Computed values

SiGe$_5$P$_8$ (space group Pm), pressure: 3 GPa by r2SCAN => longest Ge–neighbour distance in the first coordination sphere 2.346 Å, relative volume variation -4.459 %
Rh$_2$LiAs (space group Fm-3m), pressure: 3 GPa by PBEsol => lattice parameter along the a axis 5.828 Å, ρ 9.654 g/cc, mean nearest-neighbor separation 2.523 Å, smallest first-neighbour distance of arsenic 2.523 Å, longest As–neighbour distance in the first coordination sphere 2.523 Å, relative volume variation -1.516 %
AlInP$_2$ (space group P-4m2), uniaxial strain ε = +2% along [001] by HSE06 => calculated minimum direct energy gap 2.476 eV [observed: Al0.5In0.5P (alloy, F-43m): smallest direct gap = 2.69 eV (film, 5 K)]
Ta3Zr5Si8 (space group Pmm2) by PBEsol => D(E) averaged from about 0.4 eV below to about 0.4 eV above E$_F$ 0.522 states/eV per atom
WO$_3$ (tungsten(VI) oxide) (space group P4/nmm), -1% equibiaxial strain in (001) by SevenNet-0 (machine-learned potential) (remark: without LO-TO splitting) => ω$_{max}$(Γ) 1010 cm^-1
AgLi$_2$ (space group P6/mmm) by PBEsol => ΔE$_f$ -0.2 eV atom⁻¹
SnBeS2 (space group Cm) by PBE+D3(BJ) => ρ 4.047 g/cc, mean nearest-neighbor separation 2.198 Å, lattice parameter along the a axis 10.35 Å, unit-cell parameter b 3.576 Å, unit-cell parameter c 4.524 Å, conventional unit cell angle β 110.0 deg
RuCo2PdSi8 (space group Pmmm), at 16 GPa by PBEsol => lattice parameter along the a axis 3.662 Å, unit-cell parameter b 5.718 Å, unit-cell parameter c 7.305 Å, ρ 5.971 g/cc, mean nearest-neighbor separation 2.264 Å, smallest first-neighbour distance of silicon 2.222 Å
W2Nb2Se3Te5 (space group P3m1) by rev-vdW-DF2 => average volume per atom 24 A^3/atom
AuBe5-type Ni$_5$Zr (space group F-43m), -1.6% equibiaxial strain in (111) by PET-OMat-S (machine-learned potential) => total energy per atom referenced to zero strain 6.887 meV atom⁻¹, average in-plane stress (σ$_{xx}$ + σ$_{yy}$)/2 (tensile > 0) -5.680 GPa
NaNbO$_3$ (sodium niobium oxide) (space group Pnma) by PBEsol => average volume per atom 12 A^3/atom [observed: NaNbO3 (Pbcm): volume = 11.88 Å³/atom (diffraction)]
IrSi$_2$ (space group Fm-3m), uniaxial strain ε = -2.4% along [001] by PBEsol => average volume per atom 15 A^3/atom